Q: What does AM05 give for CsGdCdSe<sub>3</sub> (Cmcm, orthorhombic)?
A: The calculated E<sub>gap</sub> is 1.43 eV.
When CsGdCdSe3 (Cmcm) is measured, the band gap is 2.6 eV (single crystal, (010) face).

Q: What does r²SCANh give for CuFeS2 (I-42d) (on the r2SCAN structure)?
A: The calculated E<sub>gap</sub> is 1.31 eV.
In the lab, CuFeS2 (I-42d) shows a band gap of 0.53 eV.

Q: What does PBE0 give for B3 AlP (single point on the r2SCAN geometry)?
A: The calculated E<sub>gap</sub> is 2.96 eV.
Experimentally, it has a band gap of 2.5 eV.

Q: What does r²SCAN+D4 give for chalcostibite CuSbS<sub>2</sub> (Pnma, orthorhombic)?
A: The calculated E<sub>gap</sub> is 1.01 eV.
Experimentally, it has an optical gap of 1.5 eV (surface oxidised to antimony oxide, optical measurements).